Computed values

Formula & Space group & System & Method & Remark & Result & measured \\
\hline
Y2O2BrI & P4mm & - & r2SCAN+D3(BJ) & - & ΔEf -3.27 eV per atom & - \\
monoclinic SnCSi₈ & Cm, No. 8 & - & r²SCAN & - & energy relative to the composition-weighted average of SnSi₄ and CSi₄ in their Imm2 forms 72.49 meV/atom & - \\
trigonal Nb₃S₄ & P-3m1, No. 164 & - & r2SCAN+D3(BJ) & - & ΔEf -1.33 eV per atom & - \\
W2IrCo & P4/mmm & neutral Ir-on-W antisite, 32-atom cell & r²SCAN & - & average outward relaxation of the first-neighbor shell around the defect -0.017 angstrom; maximum atomic displacement in the host lattice 0.040 angstrom & - \\
tetragonal MoPd₆Zn & P4/mmm, No. 123 & Nb_Mo, sublattice concentration 1/4 & GAM & - & density of states N(E) averaged over approximately EF ± 0.4 eV 0.644 states/eV per atom & - \\
Sc4O5 & I4/m & (001) surface, 8.6 Å film & BEEF-vdW & - & density of states N(E) averaged over approximately EF ± 0.2 eV 0.364 states/eV per atom & - \\
tetragonal CaAu₂Si₂ & I4/mmm, No. 139 & - & TM & - & calculated electronic band gap 0.00 eV & - \\
tetragonal Zr₂AuGe₂ & P4/mbm, No. 127 & Hf_Zr, sublattice concentration 1/12 & r²SCAN & - & substitution energy 0.44 eV & - \\
rutile ruthenium dioxide & - & - & MACE-MPA-0 (machine-learned potential) & - & compression modulus 227 GPa & bulk modulus = 270 GPa \\
orthorhombic Ra₄TeSH₄ & Cmmm, No. 65 & - & r²SCAN & - & average distance from S to its 20 nearest neighbors 4.025 angstrom & - \\
rhombohedral Nb₂Cr₃Co & R-3m, No. 166 & Co_Nb×, periodic cell with 24 atoms & HISS & - & density of states N(E) averaged over approximately EF ± 0.4 eV 0.368 states/eV per atom; spin polarisation near the Fermi level 0.98 %; net μ_spin per cell 19.44 μ_B; highest spin moment of any atom 2.255 μ_B & - \\
hexagonal FeNiGe(11-20) surface & - & 8.0 Å thick & PBEsol & not the ground state & net spin moment 0.85 μB per atom & - \\
SrIrCoB2 & I-4m2 & (100) surface, 5.6 Å film & HSE06 & - & electron work function 3.80 eV & - \\
trigonal Li₃AcBi₂(11-20) surface & P-3m1, No. 164 & 7.1 Å thick & r²SCAN & - & E_vac − E_VBM 3.99 eV & - \\
rhombohedral lead metastannate(11-20) surface & R-3, No. 148 & 8.2 Å thick & LDA & - & calculated electronic band gap 2.64 eV & bulk PbSnO3 (Fd-3m): band gap = 2.8 eV (powder, UV-vis diffuse reflectance) \\
tetragonal TiNb₂CN₂(110) surface & I4/mmm, No. 139 & 4.3 Å thick & rev-vdW-DF2 & doubtful: it includes the strain energy of another functional's geometry & surface energy σ 1.71 J m-2 & - \\
tetragonal zinc titanium nitride & I-42d, No. 122 & Zn_Ti×, periodic cell with 40 atoms & r²SCAN & - & average outward relaxation of the first-neighbor shell around the defect 0.079 angstrom; maximum atomic displacement in the host lattice 0.084 angstrom & - \\
orthorhombic ZrTi₃Fe₂As₃ & Amm2, No. 38 & - & PET-OMat-S (machine-learned potential) & - & polycrystalline shear modulus in the Voigt-Reuss-Hill approximation 75.01 GPa; Hill-averaged Young's modulus 190.3 GPa; frequency of the highest optical mode at Γ in the computed cell 339.8 1/cm; energy relative to the composition-weighted average of Ti₄Fe₂As₃ and Zr₄Fe₂As₃ in their Amm2 forms -4.332 meV/atom; ν (Hill average) 0.268; polycrystalline longitudinal sound velocity 5.862 km s⁻¹ & - \\
tetragonal V₇Co & I4/mmm, No. 139 & - & HSE06 & - & density of states N(E) averaged over approximately EF ± 0.2 eV 0.635 states/eV per atom & - \\
hexagonal Ti₄AuAsN₂ & P-6m2, No. 187 & - & optB86b-vdW & - & density of states N(E) averaged over approximately EF ± 0.4 eV 0.540 states/eV per atom & - \\
Sc2MnNiO6 & P21/c & - & PBEsol+U & not the ground state & highest spin moment of any atom 2.994 μ_B & - \\
ordered Hf₀.₅Zr₀.₅STe & - & Nb_Hf in a sheet, sublattice concentration 1/6 & HSE06 & - & calculated energy gap between occupied and unoccupied states 0.000 eV & - \\
NbNi8 & - & (100) film, about 11 Å thick ({110} on the underlying cubic axes), with Co for the outermost Ni & HSE06 & - & calculated electronic band gap 0.00 eV & - \\
AuIn6Bi2 & P2/m & (100) surface, 13.4 Å film & PBEsol & - & surface energy σ 0.51 J m-2 & - \\
orthorhombic Y₃Au₄Si₄ & Immm, No. 71 & Si_Au× (4-fold site), 33-atom simulation cell, with respect to the elemental phases & PBEsol & - & formation energy E_f 0.81 eV & - \\
tetragonal Sr₂MgPd₄Si₃ & P-4m2, No. 115 & Ge_Si (4-fold site), sublattice concentration 1/12 & r²SCAN & - & density of states N(E) averaged over approximately EF ± 0.4 eV 0.490 states/eV per atom & - \\
tetragonal Ru₂CoAl₂(001) surface & I4/mmm, No. 139 & 14.0 Å thick & HISS & - & density of states N(E) averaged over approximately EF ± 0.2 eV 0.240 states/eV per atom; spin polarisation near the Fermi level 16.94 %; highest spin moment of any atom 2.442 μ_B & - \\
tetragonal RhAg₈(001) surface & I4/mmm, No. 139 & 4.1 Å thick & r²SCAN & - & surface energy σ 1.16 J m-2 & - \\
hexagonal VPd₃ & P6₃/mmc, No. 194 & - & WC & - & net spin moment 0.27 μB per atom & - \\
triclinic Fe₄Co₆NiPd₅ & P-1, No. 2 & - & PBEsol & - & ΔEf 0.09 eV per atom & - \\
monoclinic RuOs₃Te₄Se₄ & C2/m, No. 12 & - & PBEsol+DMFT & - & max. long-lived d moment (PM state) 0.056 μ_B; maximum equal-time d-shell moment 1.353 μ_B & - \\
tetragonal ordered PbS₀.₅Se₀.₅ & P4mm, No. 99 & Cl_S, sublattice concentration 1/8 & PBEsol & doubtful & substitution energy -0.67 eV & - \\